Computed values

In the lab, La2C3 (I-43d) shows a volume of 17.14 Å³/atom (diffraction). With PBE, we obtain for Pu2C3-type La2C3 a cell volume per atom of 17.1 Å3/atom.